Within r2SCAN+D3(BJ), C$_6$H$_{14}$S$_5$ in C2, No. 5 (at p = 3 GPa) is found to have a volume of 9.7 Å3/atom.
Nb$_2$CuLaO$_7$Br in P4/mmm, No. 123 was studied in GGA-PBEsol, where its volume equals 14.6 Å3/atom.
C7H8O2Te in P-1 (at 4 GPa) was studied in MACE-MPA-0+D3(BJ) (machine-learned potential), where its volume equals 9.4 Å3/atom.
Within GGA-PBEsol, Mn$_5$Pd intermetallic in P$\bar{3}$m1, No. 164 (remark: doubtful) is found to have a volume of 11.1 Å3/atom.
Within PET-OMAD-S (machine-learned potential), Pd7Ge in Fm-3m is found to have a volume of 14.5 Å3/atom.
ZnCu$_2$SiO$_4$ in C2/m, No. 12 was studied in GGA-PBEsol, where its volume equals 10.3 Å3/atom.
Within r²SCAN, InCu$_2$BaSe$_3$S in Cm, No. 8 (under uniaxial strain of -1.5% in the [010] direction) is found to have a volume of 24.6 Å3/atom.
akimotoite (magnesium metasilicate) (-3% isotropic strain within the (11$\bar{2}$0) plane) was studied in rigid-ion Morse (force field), where its volume equals 8.9 Å3/atom. Experiment gives unstrained MgSiO3 (R-3) a volume of 8.75 Å³/atom (diffraction).
Within rev-vdW-DF2, Sn$_3$TaSe$_6$Te$_2$ in P$\bar{6}$m2, No. 187 is found to have a volume of 25.4 Å3/atom.
Mn2Ga3 in P-3m1 was studied in PET-OMat-S (machine-learned potential), where its volume equals 15.5 Å3/atom.
Y4Sn5Ge in C2/m was studied in GGA-PBEsol, where its volume equals 25.6 Å3/atom.
CaLi4As2 in R-3m was studied in HSE, where its volume equals 17.8 Å3/atom.
sodium niobium tungsten oxide (NaNbWO$_6$) in P$\bar{4}$2$_1$m, No. 113 (-1% isotropic strain within the (001) plane) was studied in HSE, where its volume equals 12.3 Å3/atom.
calcium cobalt oxide (Ca$_3$CoO) in Pm$\bar{3}$m, No. 221 was studied in r²SCAN, where its volume equals 21.6 Å3/atom.
Within r²SCAN, anatase titanium(IV) oxide is found to have a volume of 11.5 Å3/atom. In experiments on it, the volume is 12.01 Å³/atom (diffraction).
SnZnCuAgSe$_4$ in C2, No. 5 (ordered, space group C2) was studied in r²SCAN, where its volume equals 24.7 Å3/atom.